crystal  symmetry  system  functional  remark  result  lab value
In1 N2 Y1  No. 12  C2/m order  PET-OMat-S (machine-learned potential)  -  volume 14.0 Å³ per atom  -
Na5InGe2  P21/m  +1.6% uniaxial strain along [100]  MACE-MPA-0 (machine-learned potential)  -  ΔE vs. the undeformed cell 0.500 meV per atom; uniaxial stress (+ tensile, − compressive) 0.350 GPa  -
low quartz (silicon(IV) oxide)  -  -  DFT-LDA  -  cell parameter a 4.877 Å; c lattice constant 5.382 Å; D<sub>calc</sub> 2.700 g/cc; average distance from each atom to its closest neighbor 1.613 Å; shortest O–X distance (X in the first shell) 1.613 Å; distance from O to its farthest first-shell neighbor 1.619 Å  a = 4.916, c = 5.405 Å (quartz), density 2.65 g/cm³ (β-quartz (low-temperature form, trigonal), 293 K)
ScGaO3  Pm-3m  -  optB88-vdW  -  K<sub>0</sub> 192 GPa  -
SnSi3O8  Fmm2  at 4 GPa  DFT-LDA  doubtful  directionally averaged hole effective mass (harmonic mean) 2.056 mₑ  -
wurtzite MgTe  P63mc  +2.4% biaxial strain in the (0001) plane  r2SCAN+D3(BJ)  -  volume 34.0 Å³ per atom  unstrained MgTe (P63mc): volume 32.42 Å³/atom (diffraction)
F12 Ga1 Rb4 V1  No. 164  -  HSE06 hybrid DFT  -  calculated band gap 2.84 eV  -
Ni1 Pd1 Si2  No. 99  at 4.5 GPa  GGA-PBE  -  density of electronic states g(E) within roughly 0.2 eV on either side of the Fermi level 0.274 states/eV per atom; average Fermi velocity 6.449 10⁵ m/s  -
Ca1 Pb1 Te2  No. 123  +2.4% biaxial strain in the (001) plane  GGA-PBE  -  lowest zone-centre optic mode frequency (negative when imaginary) 10.83 1/cm  -
titanium monoarsenide  No. 225  -  GGA-PBEsol  -  density of electronic states g(E) within roughly 0.2 eV on either side of the Fermi level 0.744 states/eV per atom; average Fermi velocity 4.514 10⁵ m/s; modulus of rigidity (Hill average) 67.90 GPa; Hill Young's modulus E<sub>H</sub> 173.2 GPa; elastic modulus C<sub>11</sub> 308.2 GPa; elastic modulus C<sub>12</sub> 38.68 GPa  -
Au1 In1  No. 65  -  PBE+D3  -  volume 20.9 Å³ per atom  -
B11 ZrAg  P4/nmm  -0.5% biaxial strain in the (100) plane  r2SCAN meta-GGA  -  c lattice constant 6.569 Å; D<sub>calc</sub> 8.298 g/cc; average distance from each atom to its closest neighbor 2.905 Å; shortest Zr–X distance (X in the first shell) 2.934 Å; distance from Zr to its farthest first-shell neighbor 3.502 Å; strain along the (100) plane normal 0.593 %  unstrained ZrAg (P4/nmm): a = 3.468, c = 6.603 Å (diffraction)
spinel In<sub>2</sub>CdSe<sub>4</sub>  -  -  GGA-PBEsol  -  enthalpy of formation -0.52 eV atom⁻¹  -
S2 Se3 Te1 Zn6  No. 156  +1.5% shear strain between [0001] and [1-100]  GGA-PBEsol  -  average distance from each atom to its closest neighbor 2.393 Å; shortest Zn–X distance (X in the first shell) 2.303 Å; distance from Zn to its farthest first-shell neighbor 2.616 Å  -
Hg2 Mg2 S1 Te3  No. 25  -  HSE06@PBE  -  calculated direct band gap 1.143 eV  -
Hf1 O6 Ti2  No. 21  -  r2SCAN meta-GGA  -  calculated direct band gap 4.199 eV  -
Ga5AlP3As3  Pmm2  -  revPBE  -  calculated direct band gap 1.454 eV  -
Ag2MnF4  Fmmm  -  PET-OMat-S (machine-learned potential)  -  volume 15.6 Å³ per atom  -
Ni2Pt2GeSi3  Pm  -  GGA-PBE  -  volume 14.3 Å³ per atom  -
Br1 I3 Sn2  No. 156  -  BLYP+D3  -  lowest zone-centre optic mode frequency (negative when imaginary) 22.01 1/cm  -
Co2 Ir1  No. 156  -1% uniaxial strain along [1-100]  GGA-PBE  -  density of electronic states g(E) within roughly 0.4 eV on either side of the Fermi level 1.155 states/eV per atom; highest spin magnetic moment among all atomic sites 1.713 μB; ΔE vs. the undeformed cell 1.460 meV per atom; uniaxial stress (+ tensile, − compressive) -3.767 GPa  -
Hf1 Nb3 O8  No. 47  -0.8% biaxial strain in the (001) plane  GGA-PBEsol  -  volume 11.7 Å³ per atom  -
C3 Nb2 Ta1  No. 71  -  MACE-MPA-0 (machine-learned potential)  without LO-TO splitting  top zone-centre optical mode 627 1/cm  -
Al3P2As  P3m1  -  GGA-PBE  -  volume 21.8 Å³ per atom  -
lithium titanosilicate  No. 129  -0.75% biaxial strain in the (001) plane  GGA-PBEsol  -  cell parameter a 6.385 Å; c lattice constant 4.434 Å; D<sub>calc</sub> 3.119 g/cc; average distance from each atom to its closest neighbor 1.743 Å; shortest Si–X distance (X in the first shell) 1.636 Å; distance from Si to its farthest first-shell neighbor 1.636 Å  unstrained Li2TiSiO5 (P4/nmm): a = 6.438, c = 4.4 Å (X-ray powder diffraction)
Al4 Ni1 Pt1 Ru2  No. 6  -  MACE-MPA-0 (machine-learned potential)  doubtful: it relaxed to a cell whose proportions differ from the given one's by over 8%  modulus of rigidity (Hill average) 37.45 GPa; Hill Young's modulus E<sub>H</sub> 103.1 GPa  -
C8 Ge1 Si7  No. 160  -  GFN1-xTB (tight binding)  -  conduction-band effective mass 0.59 mₑ  -
Co7 Ge6 Hf4  No. 229  +2.4% biaxial strain in the (110) plane  DFT-LDA  -  calculated band gap 0.00 eV  -
TaMoS4  Pm  -  DFT-LDA  doubtful: it includes the strain energy of another functional's geometry  enthalpy of formation -1.15 eV atom⁻¹  -
Pb2SrIrO6  Fm-3m  at 9 GPa  CHGNet 0.3.0 (machine-learned potential)  -  volume 14.6 Å³ per atom  -
Al1 Ga2 In3 N6  No. 156  +4.5% shear strain between [11-20] and [1-100]  GGA-PBE  -  calculated band gap 0.39 eV  -
Ge2 Ni1 Pd1  No. 31  +3% uniaxial strain along [001]  GGA-PBEsol  -  cell parameter a 3.387 Å; b lattice parameter 5.610 Å; c lattice constant 6.170 Å; D<sub>calc</sub> 8.793 g/cc; average distance from each atom to its closest neighbor 2.413 Å; shortest Ni–X distance (X in the first shell) 2.419 Å  -